{"compound": "ordered Cs₀.₅Na₀.₅S", "space_group": "Imm2", "method": "DFT-PBEsol", "cell volume per atom [Å³/atom]": 35.6}
{"compound": "LuAlTa₂O₈", "space_group": "Imm2", "method": "DFT-HSE06", "cell volume per atom [Å³/atom]": 11.6}
{"compound": "hexagonal-diamond Ge", "space_group": "P63/mmc", "system": "-1% uniaxial strain along [1-100]", "lab value": "unstrained Ge (Fd-3m): volume 22.63 Å³/atom (diffraction)", "method": "Tersoff (force field)", "cell volume per atom [Å³/atom]": 22.5}
{"compound": "MgBeSi2P4", "space_group": "I-4", "method": "MS1", "cell volume per atom [Å³/atom]": 18.8}